Simulation summary

Compound & Space group & System & Method & Remark & Result & measured \\
\hline
scheelite-type BaMoO4 & I41/a & - & PBEsol & - & volume 16 Å³/atom & volume 16.67 Å³/atom (298 K, diffraction) \\
SnPb₂S₃ & P3̄m1 & - & PET-OMAD-S (machine-learned potential) & without LO-TO splitting & highest zone-center phonon 218 cm-1 & - \\
L12 Zn₃Ti & Pm3̄m & - & r²SCAN & - & volume 15 Å³/atom & volume 15.20 Å³/atom (diffraction) \\
c-boron arsenide & - & +2.4% uniaxial deformation along [001], cell otherwise fixed & PBEsol & - & energy relative to the unstrained cell 6.581 meV/atom; uniaxial stress, positive in tension 6.479 GPa & - \\
AlTi₂N & P6₃/mmc & at a pressure of 5 GPa & PBEsol & - & resistivity from phonons at 300 K (in the basal plane) 14.79 μΩ cm; resistivity from phonons at 300 K (along c) 20.65 μΩ cm; electron-phonon coupling constant λ 0.257; electrons' mean free path at 300 K 9.453 nm & AlTi2N (MAX phase, P63/mmc) at ambient pressure: resistivity 35.002 μΩ cm (polycrystal, conductivity of a pellet); AlTi2N (P63/mmc) at ambient pressure: resistivity 39 μΩ cm (295 K) \\
AlPtTi₂ & P3m1 & - & r2SCAN+SOC & - & volume 16 Å³/atom & - \\
ZrC₂ & P6/mmm & - & r²SCAN & - & density 6.479 g/cm³; mean distance to the nearest neighbour 2.068 Å; lattice constant a 3.224 Å; lattice constant c 3.281 Å; mean distance from the C site to its 3 nearest neighbours 1.861 Å & - \\
SnCu₂Pd & P6̄m2 & - & r²SCAN & - & volume 17 Å³/atom & - \\
Al₄Sr & I4/mmm & - & PBEsol & - & lowest optical phonon at the zone centre (negative if imaginary) 68.22 cm⁻¹; resistivity from phonons at 300 K (in the basal plane) 16.35 μΩ cm; resistivity from phonons at 300 K (along c) 46.28 μΩ cm; electron-phonon coupling constant λ 0.339; electrons' mean free path at 300 K 10.72 nm & - \\
HfZrCN & P3m1 & - & r²SCAN & without LO-TO splitting & highest zone-center phonon 697 cm-1 & - \\
Al₃PAs₂ & I4̄m2 & - & LDA & - & elastic constant C13 60.12 GPa; elastic constant C33 118.2 GPa; elastic constant C44 56.72 GPa; Poisson's ratio (Hill average) 0.268; Vickers hardness (empirical estimate) 6.593 GPa; longitudinal speed of sound in a polycrystal 6.391 km/s & - \\
fluorite cadmium fluoride & Fm3̄m & at a pressure of 5 GPa & HSE06@PBE & - & theoretical smallest direct gap 5.723 eV & CdF2 (Fm-3m) at ambient pressure: smallest direct gap 8.4 eV \\
C15 Mo₂Zr & Fd3̄m & - & PBEsol & - & Poisson's ratio (Hill average) 0.365; longitudinal speed of sound in a polycrystal 5.672 km/s; transverse speed of sound in a polycrystal 2.611 km/s; elastic Debye temperature 335.3 K & longitudinal speed of sound 5733 m/s (C15 Laves, polycrystal, 0.7% porosity, sample contains 5% Mo, pulse-echo ultrasound), transverse speed of sound 2.762 km/s (polycrystal, 99.3% dense, ultrasonic) \\
Mo & Im-3m & +3% shear strain between [001] and [110] & r²SCAN & - & resistivity at 300 K 5 μΩ cm & unstrained Mo (Im-3m): resistivity 5.17 μΩ cm (273 K) \\
rock salt tantalum carbide & - & +1.6% (001) biaxial strain & PET-OMAD-S (machine-learned potential) & - & lowest optical phonon at the zone centre (negative if imaginary) 512.2 cm⁻¹ & - \\
IrLaSi₃ & I4mm & - & PET-MAD-S 1.6 (machine-learned potential) & - & volume 18 Å³/atom & volume 17.99 Å³/atom (diffraction) \\
ScGaAlN3 & P3m1 & - & PET-MAD-S 1.6 (machine-learned potential) & - & elastic constant C44 124.1 GPa; Poisson's ratio (Hill average) 0.241; longitudinal speed of sound in a polycrystal 9.078 km/s; transverse speed of sound in a polycrystal 5.301 km/s; elastic Debye temperature 822.9 K & - \\
AlB2-type molybdenum diboride & - & - & r²SCAN & - & density of states within about 0.2 eV of the Fermi level 0.477 states/eV per atom; mean Fermi velocity 6.636 10⁵ m/s; shear modulus (Hill average) 174.6 GPa; Young's modulus (Hill average) 441.7 GPa; elastic constant C11 625.2 GPa; elastic constant C12 135.3 GPa & MoB2 (phase not stated): Young's modulus 569 GPa \\
gallium antimonide-I & - & - & PBEsol & - & Vickers hardness (empirical estimate) 4.682 GPa; longitudinal speed of sound in a polycrystal 4.077 km/s; transverse speed of sound in a polycrystal 2.357 km/s; elastic Debye temperature 255.1 K & microindentation hardness 4.48 GPa, longitudinal speed of sound 4.26 km/s (298 K), transverse speed of sound 2.52 km/s, Debye temperature 266.1 K (zincblende, from elastic constants, referred to 0 K) \\
rock-salt TiC & Fm-3m & +2.25% shear strain between [110] and [001] & MEAM (force field) & without LO-TO splitting & highest zone-center phonon 697 cm-1 & - \\
α-calcium & - & - & PBEsol & - & density 1.639 g/cm³; mean distance to the nearest neighbour 3.858 Å; lattice constant a 5.456 Å; mean distance from the Ca site to its 12 nearest neighbours 3.858 Å & density 1550 kg/m³ (α fcc, 298 K), a = 5.57 Å \\
α2-trititanium aluminide & - & at a pressure of 3 GPa & PET-OMAD-S (machine-learned potential) & - & shear modulus (Hill average) 44.29 GPa; Young's modulus (Hill average) 118.0 GPa; elastic constant C11 168.6 GPa; elastic constant C12 110.6 GPa; elastic constant C13 74.21 GPa; elastic constant C33 203.0 GPa & Ti3Al (P63/mmc) at ambient pressure: shear modulus 59 GPa, Young's modulus 151 GPa, C11 183.2 GPa (single crystal, rectangular parallelepiped resonance), C12 87.8 GPa, C13 62.6 GPa (single crystal, rectangular parallelepiped resonance), C33 225.1 GPa (single crystal, rectangular parallelepiped resonance) \\
cuprous oxide & Pn3̄m & -1% (001) biaxial strain & rigid-ion Morse (force field) & - & volume 13 Å³/atom & unstrained Cu2O (Pn-3m): volume 12.97 Å³/atom (diffraction) \\
Ag₂AuSb & P3̄m1 & - & PBEsol & - & density 11.55 g/cm³; mean distance to the nearest neighbour 2.851 Å; lattice constant a 3.128 Å; lattice constant c 9.068 Å; mean distance from the Sb site to its 12 nearest neighbours 3.062 Å & - \\
NiAs-type CuSn & - & - & r²SCAN & - & density of states within about 0.2 eV of the Fermi level 0.316 states/eV per atom; mean Fermi velocity 11.95 10⁵ m/s & - \\
indium & Cmce & - & PBEsol & - & volume 28 Å³/atom & In (I4/mmm): volume 26.14 Å³/atom (diffraction) \\
Li₂HCl & P4/mmm & - & r2SCAN+rVV10 & doubtful: it includes the strain energy of another functional's geometry & energy of mixing from LiCl and LiH in the Fm-3m structure 127.3 meV/atom & - \\
rock salt strontium selenide & Fm3̄m & +0.75% uniaxial deformation along [001] & optB86b-vdW & - & volume 31 Å³/atom & unstrained SrSe (Fm-3m): volume 30.23 Å³/atom (diffraction) \\
rock salt rubidium fluoride & Fm3̄m & - & PBEsol & - & shear modulus (Hill average) 14.66 GPa; Young's modulus (Hill average) 37.75 GPa; elastic constant C11 61.50 GPa; elastic constant C12 13.64 GPa; elastic constant C44 10.44 GPa & shear modulus 12.74 GPa (rock salt, single crystal, 300 K, Hill average from single-crystal constants, ultrasonic pulse), Young's modulus 33.35 GPa (NaCl structure, polycrystal, 298 K, Voigt-Reuss-Hill average of single-crystal constants, from single-crystal elastic constants), C11 55.2 GPa (NaCl type, single crystal, 298 K), C12 12.5 GPa (rock salt, single crystal), C44 9.3 GPa (NaCl type, single crystal, 298 K) \\
hexagonal lanthanum oxysulfide & P3̄m1 & - & PBEsol & - & hole mass (harmonic mean over directions) 1.556 m_e & - \\
MoWNb & I4mm & - & PBEsol & - & resistivity from phonons at 300 K (in the basal plane) 3.558 μΩ cm; resistivity from phonons at 300 K (along c) 4.446 μΩ cm; electron-phonon coupling constant λ 0.193; electrons' mean free path at 300 K 24.28 nm & - \\
TcKS₄ & I4₁/a & - & B3LYP & - & theoretical smallest direct gap 1.667 eV & - \\